Calculated properties

NiCu6 [C2/m] / LDA / calculated band gap: 0.00 eV
ordered Sn0.5Ge0.5O2, (010)-oriented film, about 7 Å thick (on the ordered crystal's own axes), with Se for the outermost O / PBEsol / mean distance to the nearest neighbour: 2.021 Å / height between the outermost atoms: 9.127 Å / distance from a replaced site to the nearest atom of the rest of the film: 2.352 Å
Hf2TiSe6 [C2/m], sheet, 1 layer / PBE+D3(BJ) / cleavage energy: 0.46 J/m2
altaite (PbTe) / PET-MAD-S 1.6 (machine-learned potential) / volume: 35.1 Å³/atom; vs experimental value: volume = 33.61 Å³/atom (298 K, diffraction)
Ca2NCl [P-3m1], (11-20) surface, 3.6 Å film / PBE / surface energy: 0.55 J/m2
YRbS2 [R-3m], (11-20) surface plane, 4.1 Å film / r2SCAN / mean distance to the nearest neighbour: 2.789 Å / distance between the film's outermost nuclei: 2.597 Å / shortest distance between two atoms: 2.592 Å
Ta2Si [Fm-3m], neutral Ta vacancy, 24-atom cell / PW91 / density of states within about 0.4 eV of the Fermi level: 0.643 states/eV per atom
Ga2AlIn3P3As3 [Cm] / PET-OMAD-S (machine-learned potential) / shear modulus (Hill average): 30.50 GPa / Young's modulus (Hill average): 78.96 GPa / highest zone-centre vibration of the computed cell: 356.9 cm⁻¹ / energy of mixing from InAlPAs and InGaPAs in the R3m structure: 1.044 meV/atom
ordered Ba0.5Ca0.5Si2 [C2221] / PET-MAD-S 1.6 (machine-learned potential) / shear modulus (Hill average): 27.65 GPa / Young's modulus (Hill average): 71.38 GPa / Poisson's ratio (Hill average): 0.291 / longitudinal speed of sound in a polycrystal: 5.218 km/s / transverse speed of sound in a polycrystal: 2.835 km/s / elastic Debye temperature: 329.7 K
PtIrGeSi [Pmn21], (100) surface plane, 5.4 Å film / r2SCAN / density of states within about 0.2 eV of the Fermi level: 0.416 states/eV per atom
ordered Sc0.5Al0.5N [Pna21], (010) surface plane, 10.3 Å film / r2SCAN / calculated band gap: 3.03 eV
ZrCdN2 [R-3m], S-on-N substitution, 1 in 14 / r2SCAN / calculated widest gap near the Fermi level: 2.220 eV / calculated gap between filled and empty levels: 0.000 eV
4H-SiC, (10-10) surface plane, 8.0 Å film, hydrogen-capped / PBEsol / distance between the film's outermost nuclei other than H: 7.077 Å / shortest distance between two atoms other than H: 1.874 Å
WTa [Cmmm], (100) surface plane, 8.0 Å film / PBEsol / density of states within about 0.2 eV of the Fermi level: 0.987 states/eV per atom
W3S4Se2 [P3m1], Br-on-S substitution (site 2 of 4), 1 in 16 / PBEsol / calculated widest gap near the Fermi level: 0.496 eV / calculated gap between filled and empty levels: 0.000 eV
Ti2N2ClBr [R3m], neutral Ti vacancy (site 2 of 2), 24-atom cell / LDA / calculated widest gap near the Fermi level: 0.878 eV / calculated gap between filled and empty levels: 0.000 eV
VHfO4 [Cmmm], neutral O vacancy (next to 2 Hf and 1 V), 24-atom cell, from the pure elements / BLYP (remark: doubtful: it includes the strain energy of another functional's geometry) / defect formation energy: 4.96 eV
YKS2 [R-3m], (11-20) surface plane, 4.1 Å film / PBE / surface energy: 0.48 J/m2
antifluorite Li2Te, (111) surface plane, 7.4 Å film / HSE06@PBE / ionization energy: 5.07 eV
TaVH [Cm] / MACE-MPA-0 (machine-learned potential) / volume: 11.5 Å³/atom
β-ZrSi [Cmcm] / PBEsol / lattice constant a: 3.727 Å / lattice constant b: 9.879 Å / lattice constant c: 3.744 Å / density: 5.748 g/cm³ / mean distance to the nearest neighbour: 2.578 Å / shortest distance between two atoms: 2.434 Å; vs experimental value: a = 3.752, b = 9.9, c = 3.749 Å (powder, Debye-Scherrer X-ray diffraction, on the paper's own axes); ZrSi (orthorhombic): density = 5.66 g/cm³
Ga2Al2SiO8 [C2/m], Ge-on-Ga substitution, 1 in 4 / PET-MAD-S 1.6 (machine-learned potential) / substitution energy: 2.52 eV
perovskite ScGdO3, (001) surface plane, 10.9 Å film / PBEsol / net moment: 1.40 μB/atom
hcp Ni, (0001) surface plane, 10.0 Å film / PBEsol / surface energy: 2.24 J/m2; vs experimental value: Ni (phase not stated): mean surface energy = 1.81 J/m² (at melting point)